Crystal  Space group  Case  Functional  Remark  Result  measured
AgCl2Cu  No. 156  -  SevenNet-0 (machine-learned potential)  -  E_f -0.5 eV per atom  -
Ag2Cu3Ni (100)  No. 12  thickness t = 11.9 Å  PBEsol  -  γ_surf 1.5 J/m²  -
GaSb (gallium antimonide)  -  (110) slab, thickness of about 13 Å, with substitution of the outermost Sb by As  HSE06@PBE  -  calculated bandgap 0.8 eV  -
In9KNi2  No. 191  neutral In vacancy (next to 8 In and 2 Ni), 24-atom simulation cell, with respect to the elemental phases  r2SCAN  doubtful: it includes the strain energy of another functional's geometry  E_f 0.4 eV  -
CdI2-type hafnium diselenide  -  2D form, number of layers: 2  PBE+D3(BJ)  -  electron affinity χ 5.0 eV  -
AlGa  No. 65  -  PBEsol  -  average volume per atom 17 Å³/atom  -
CdMg2O4Zn  No. 99  -  MACE-MPA-0 (machine-learned potential)  -  min. optical phonon freq. at Γ (imag. as negative) 81.08 cm^-1  -
Bi3S2Sb3SeTe6  No. 8  -  revPBE+D3(BJ)  doubtful: it includes the strain energy of another functional's geometry  BiSbSeTe2–BiSbSTe2 mixing energy (R3m endmembers as reference) 2.788 meV per atom  -
Ta4As3P  C2  Si substituting for As (site 2 of 2), 1 in 12  PBEsol  doubtful: it includes the strain energy of another functional's geometry  substitutional energy 0.7 eV  -
La2Sn  P63/mmc  -  PBE  -  unit-cell edge length a 5.674 Å; c 6.941 Å; mass density 6.804 g/cm³; mean nearest-neighbour distance 3.341 Å; average nearest-neighbor distance around La (CN = 11) 3.605 Å  -
InMgPt2Zn2  No. 44  -  PBE  doubtful: it includes the strain energy of another functional's geometry  MgPtZn–InPtZn mixing energy (Imma endmembers as reference) -31.17 meV per atom  -
CuPt-ordered AsIn2P (11-20)  -  thickness t = 8.5 Å  HSE06@PBE  -  calculated minimum direct band gap 1.602 eV  -
Al2Ga4N5P  No. 5  -  r2SCAN  -  mass density 4.847 g/cm³; mean nearest-neighbour distance 1.969 Å; unit-cell edge length a 4.652 Å; b 13.76 Å; c 4.643 Å; lattice angle β of the conventional cell 90.42 °  -
GaInO3  R-3  (0001) surface, 9.4 Å film  PBE+D4  doubtful: it includes the strain energy of another functional's geometry  γ_surf 1.4 J/m²  -
RuSiTi (001)  No. 62  thickness t = 3.6 Å  r2SCAN  doubtful: it includes the strain energy of another functional's geometry  γ_surf 2.4 J/m²  -
α-molybdenum diboride  No. 191  S substitutional on B, sublattice concentration 1/16  LAK  -  density of states within about 0.4 eV of the Fermi energy 0.250 states/eV per atom  -
Mg3SeTe5Zn3  No. 157  -  PBEsol  -  electron band mass 0.11 m₀  -
As2CoKMn (100)  No. 119  thickness t = 5.7 Å  PW91  -  total magnetic moment per atom 0.7 Bohr magnetons per atom  -
NaBaGa3P4  P-43m  -  PET-MAD-S 1.6 (machine-learned potential)  -  E_f -0.2 eV per atom  -
marcasite iron ditelluride (001)  No. 58  thickness t = 7.7 Å  optB88-vdW  -  vacuum work function 4.6 eV  -
coesite (SiO2)  C2/c  -  RPBE  -  calculated widest DOS gap near the Fermi level E_F 5.804 eV; calculated occupied-unoccupied gap 5.804 eV  SiO2 (amorphous, fused silica): band gap = 9.0 eV (298 K)
SnGeS2  P21/m  sheet, 1 layer  rev-vdW-DF2  -  electron band mass 0.25 m₀  -
Hf2Zr2NbN5  R3m  neutral N vacancy (next to 3 Nb and 3 Zr), 40-atom cell  PBE  -  average outward movement of the atoms coordinating the defect site 0.011 Å; max. displacement of host atoms 0.036 Å  -
CaGe2Mn2  No. 139  -  PBEsol  -  density of states within about 0.2 eV of the Fermi energy 0.574 states/eV per atom; DOS spin polarization near E_F -27.77 %; maximum site-projected spin moment 2.112 μB  ordered moment = 2.7 μB (for Mn, roughly, at 2 K, by neutron diffraction)